Calculated properties

CoTe5 (P2/m) (at 3 GPa) was studied in PBEsol+DMFT, where its calculated band gap equals 0.00 eV.
Within vdW-DF-cx, pyrophanite (manganese titanate) (R-3) is found to have a calculated band gap of 1.37 eV.
GaAl4As2N3 (C2) (at the lattice parameters of GaAl4P2N3) was studied in HSE, where its calculated band gap equals 1.69 eV.
Ag2LiGaF6 (Fm-3m) (on the lattice of K2LiGaF6) was studied in rev-vdW-DF2, where its calculated band gap equals 1.95 eV.
Within r2SCAN0, ordered Mg0.5Zn0.5O (P-4m2) (ε_biax = -4.5% in the (001) plane) is found to have a calculated band gap of 4.47 eV. As measured, Mg0.5Zn0.5O (alloy, P63mc) has a band gap of 4.5 eV (film).
NaGaSe2 (I4/mcm) was studied in r²SCAN, where its calculated band gap equals 2.10 eV.
Within EV93, CdAl2SeTe3 (P1) is found to have a calculated band gap of 2.17 eV.
In2GeBr2I2 (C2/m) (at the lattice parameters of In2SnBr2I2) was studied in DD-RSH-CAM, where its calculated band gap equals 1.96 eV.
β-MoSi2 (P6222) (+2.4% biaxial strain in the (10-10) plane) was studied in mBJ (remark: doubtful: the gap is so narrow that the bands may be crossed or inverted), where its calculated band gap equals 0.12 eV.
Within LDA, Ir2CoNi (C2/m) is found to have a calculated band gap of 0.00 eV.
Cs2AuCl (Cmcm) (+2.4% biaxial strain in the (001) plane) was studied in DD-r2SCANH, where its calculated band gap equals 1.71 eV.
TiPd2Cd (P4/mmm) (on the lattice of TiPd2In) was studied in TM, where its calculated band gap equals 0.00 eV.
Zr2O (P42/mnm) was studied in HSE, where its calculated band gap equals 0.00 eV.
Within HSE, NaAuTe (F-43m) is found to have a calculated band gap of 0.00 eV.
Within HSE, Si2ZrTiO8 (Imm2) is found to have a calculated band gap of 3.71 eV.
Within r2SCAN-L, Ti6O (P-31m) (uniaxially strained by +1.2% along [0001]) is found to have a calculated band gap of 0.00 eV.